1. fcc Ir (Fm-3m, cubic): PET-MAD-S 1.6 (machine-learned potential) V/N 14 Å3/atom; vs experiment: volume = 14.15 Å³/atom (diffraction)
2. Mn2Fe3Ni2 (C2/m), (100) surface, 4.9 Å film: DFT (LDA) (remark: not the ground state) density of states N(E) averaged over approximately EF ± 0.2 eV 1.515 states/eV per atom, degree of spin polarisation around EF -2.38 %, largest atomic spin magnetic moment 2.683 μ_B
3. MgZrF6 (Fm-3m), Nb substituting for Zr, 1 in 4: DFT (r2SCAN) total spin magnetic moment of the cell 1 μ_B
4. indium selenide (In3Se4) (R-3m, rhombohedral): vdW-DF3-opt2 density of states N(E) averaged over approximately EF ± 0.4 eV 0.184 states/eV per atom
5. Ti-Ir-Rh-In compound Ti3IrRhIn3 (P3, trigonal), substitutional ruthenium impurity at the rhodium site, 1/6 substitution: hybrid DFT (HSE06) (remark: doubtful: it includes the strain energy of another functional's geometry) ΔE_sub 0.4 eV
6. Mg3V2O8 (Cmce), Pb substituting for Mg (site 2 of 2), 1 in 6: HLE17 calculated largest Eg near the Fermi energy 2.087 eV, calculated HOMO-LUMO gap 2.087 eV; vs experiment: undoped Mg3V2O8 (Cmce): optical gap = 3.85 eV (fundamental absorption boundary, optical absorption)
7. palladium chromium oxide (PdCrO4) (I41md, tetragonal), (110) surface, 4.5 Å thick film: hybrid DFT (HSE06) calculated bandgap energy 2.1 eV
8. rubidium magnesium iridium chloride (RbMgIrCl6) (P312, trigonal), (11-20) surface, 6.3 Å thick film: DFT (r2SCAN) E_surf 0.4 J/m^2
9. Ti-Ag compound Ti3Ag4 (I4/mmm, tetragonal): optB88-vdW density of states N(E) averaged over approximately EF ± 0.4 eV 0.698 states/eV per atom, degree of spin polarisation around EF 8.23 %, largest atomic spin magnetic moment 0.652 μ_B
10. Ta-Ru compound Ta15Ru (Pm-3m, cubic), neutral oxygen interstitial, in the ruthenium-rich limit, using a cell of 32 atoms: DFT (r2SCAN) E_f -4.0 eV
11. TaPtSe3Te (Cm, monoclinic): vdW-DF3-opt1 density of states N(E) averaged over approximately EF ± 0.4 eV 0.481 states/eV per atom
12. tantalum ruthenium selenide (Ta3RuSe8) (Cm, monoclinic), neutral interstitial tantalum, 24-atom supercell, referenced to the pure elements: MS-B86bl (remark: doubtful: it includes the strain energy of another functional's geometry) E_f 0.7 eV
13. FePSe (P21/c), neutral P vacancy, 48-atom cell: DFT (r2SCAN) mean radial displacement of the defect's first coordination shell (positive outward) -0.146 Å, maximum atomic displacement in the host lattice 0.506 Å
14. LaNi2SnP (P4/nmm), (100) surface, 8.5 Å film: hybrid DFT (HSE06) calculated bandgap energy 0.0 eV
15. scandium indium selenide (ScInSe2) (R-3m, rhombohedral), (11-20) surface, 9.6 Å thick film: MS2 electron affinity χ 3.5 eV
16. Pt-Ag compound PtAg5 (P4/mmm, tetragonal), neutral vacant platinum site, in the platinum-rich limit, using a cell of 24 atoms: hybrid DFT (HSE06) (remark: doubtful: it includes the strain energy of another functional's geometry) E_f 0.8 eV